Calculations on Sr₂ZrVS₆ in No. 164 with PBE yield a density of states within about 0.2 eV of the Fermi level of 0.381 states/eV per atom, a spin polarisation near the Fermi level of 56.30 % and a largest spin moment on one atom of 0.569 μB. Calculations on hcp hafnium (-0.75% biaxial strain in the (10-10) plane) with PBE yield a computed band gap of 0.00 eV. In the lab, unstrained Hf (hcp, P63/mmc) shows a band gap of 0 eV (a metal, no gap). Calculations on Bi2Sb4SeTe8 in Cm with r2SCAN+D3(BJ) yield a volume of 32.8 Å³ per atom. With PBEsol, we obtain for cubic strontium zirconate (at 6 GPa) a lattice constant a of 4.087 Å, a density of 5.517 g/cm³, a mean distance to the nearest neighbour of 2.213 Å and a mean distance from the Sr site to its 12 nearest neighbours of 2.890 Å. In experiments on SrZrO3 (cubic perovskite, Pm-3m) at ambient pressure, a = 4.154 Å (high-temperature phase, stable above 1360 K) and the density is 5.48 g/cm³ (pycnometry). Calculations on Hg6SSe2Te3 in P3m1 with HSEsol yield a computed band gap of 0.00 eV. Calculations on tausonite (strontium titanate) with vdW-DF-C09 (remark: without LO-TO splitting) yield a highest zone-center phonon frequency of 545 cm⁻¹. In experiments on it, the highest zone-centre phonon is 546 cm⁻¹ (cubic perovskite, earlier experimental reports). With PBEsol, we obtain for titanium in No. 225 a bulk modulus of 114 GPa. In experiments on Ti (phase not stated), the bulk modulus is 109 GPa (120 K). With PBEsol, we obtain for Sc3Ga2N5 in C2/m (-2.25% biaxial strain in the (001) plane, other dimensions held) (remark: doubtful) a mean electron effective mass of 0.40 electron masses. Calculations on SrZrAs2 in R-3m with PET-MAD-S 1.6 (machine-learned potential) yield a bulk modulus of 69 GPa. Calculations on Fe₂CoNiB₂ in No. 42 with revPBE (remark: doubtful: it includes the strain energy of another functional's geometry) yield a formation energy of -0.24 eV per atom. With LDA, we obtain for BaAs₂ in No. 191 (on the lattice of BaSi2) (remark: doubtful) a mean Fermi velocity of 7.313 10⁵ m/s. Calculations on BiTeF in P63mc with PBEsol+D3(BJ) (remark: without LO-TO splitting) yield a highest zone-center phonon frequency of 218 cm⁻¹. With PBE, we obtain for an ultrathin sheet of AgP₂BiS₆ a mean distance to the nearest neighbour of 2.185 Å, a height between the outermost atoms of 3.444 Å, a lattice constant a of 6.458 Å and a mean distance from the S site to its first shell of neighbours of 2.046 Å. With PBEsol, we obtain for SnSi₂C₃ in No. 119 (+2.4% biaxial strain in the (001) plane, other dimensions held) (remark: doubtful) an energy relative to the unstrained cell of 17.91 meV/atom. Calculations on ZnO in F-43m with GW (G₀W₀@PBE) yield a computed band gap of 1.72 eV. In experiments on it, the band gap is 3.27 eV (zinc blende). Calculations on HgZn₂PAs in No. 99 with PET-OMat-S (machine-learned potential) yield a lowest optical phonon at the zone centre (negative if imaginary) of -30.14 cm⁻¹. With PBE, we obtain for LiNbO3-type lithium tantalate (+0.8% uniaxial strain along [0001]) a computed smallest direct gap of 3.864 eV. As measured, unstrained LiTaO3 (R3c) has a smallest direct gap of 4.9 eV (298 K). With PBE, we obtain for K3NaCu4Mo4N8 in I-4m2 (at 6 GPa) a lattice constant c of 11.82 Å, a density of 4.855 g/cm³, a mean distance to the nearest neighbour of 2.129 Å, a shortest distance from N to its first shell of neighbours of 1.963 Å and a change in volume of -7.818 %. With r2SCAN, we obtain for HfTaGeO6 in Imm2 (at 5 GPa) a lattice constant a of 3.498 Å, a lattice constant b of 4.952 Å, a lattice constant c of 10.41 Å, a density of 9.726 g/cm³, a mean distance to the nearest neighbour of 2.089 Å and a shortest distance from O to its first shell of neighbours of 2.041 Å. With HSE03, we obtain for monoclinic indium monoselenide a computed band gap of 1.02 eV. Measurements on InSe (phase not stated) find a band gap of 1.2 eV. With GW (G₀W₀@LDA), we obtain for CsSnBrI2 perovskite in P4/mmm (+1.5% biaxial strain in the (001) plane) a computed smallest direct gap of 1.030 eV. Experimentally, CsSnBrI2 (alloy, Pm-3m) has a band gap of 1.41 eV (film, 295 K, diffuse reflectance). With MACE-MPA-0 (machine-learned potential), we obtain for Mn₂CoPdGe₂ in No. 187 (remark: without LO-TO splitting) a highest zone-center phonon frequency of 264 cm⁻¹. With MACE-MPA-0 (machine-learned potential), we obtain for rock-salt HfC in Fm-3m (+1.5% biaxial strain in the (110) plane) a lowest optical phonon at the zone centre (negative if imaginary) of 342.4 cm⁻¹. Calculations on ScCoO3 in P4mm (at 3 GPa) with PW91 yield a density of states within about 0.2 eV of the Fermi level of 0.482 states/eV per atom, a spin polarisation near the Fermi level of -51.01 % and a largest spin moment on one atom of 1.544 μB. Calculations on ZrO2 in Pca21 with PBEsol yield a density of 6.070 g/cm³, a mean distance to the nearest neighbour of 2.068 Å, a lattice constant a of 5.258 Å, a lattice constant b of 5.054 Å, a lattice constant c of 5.074 Å and a mean distance from the Zr site to its 7 nearest neighbours of 2.156 Å. As measured, ZrO2 (Pca21) has a = 5.26, b = 5.068, c = 5.077 Å (diffraction, on the paper's own axes). As measured, ZrO2 (phase not stated) has a density of 5.9 g/cm³ (ceramic, given as specific gravity). With PBE, we obtain for W₄N₃ in No. 139 a volume of 11.3 Å³ per atom. With WC, we obtain for Cu₂AuSn in No. 225 a density of states within about 0.2 eV of the Fermi level of 0.249 states/eV per atom and a mean Fermi velocity of 11.42 10⁵ m/s. With AM05, we obtain for ordered Mn₂In₀.₅Al₀.₅B₂ in No. 65 (spins alternating (001) planes) a density of states within about 0.4 eV of the Fermi level of 0.639 states/eV per atom and a largest spin moment on one atom of 0.576 μB. Calculations on TiSi2O6 in C222 (-2.4% uniaxial strain along [010]) with LDA yield a computed band gap of 4.27 eV. Calculations on ordered Mg₀.₅Zn₀.₅Cl₂ in No. 115 (-1% uniaxial strain along [110]) with LAK (remark: doubtful) yield a hole mass (harmonic mean over directions) of 1.754 m_e. Calculations on Cs2Au2I3Cl3 in Fmm2 (-3.6% uniaxial strain along [001]) with PBE0@PBE yield a computed smallest direct gap of 1.694 eV. With PET-MAD-S 1.6 (machine-learned potential), we obtain for Ti₃W₂Al₁₁ in No. 99 (remark: without LO-TO splitting) a highest zone-center phonon frequency of 382 cm⁻¹.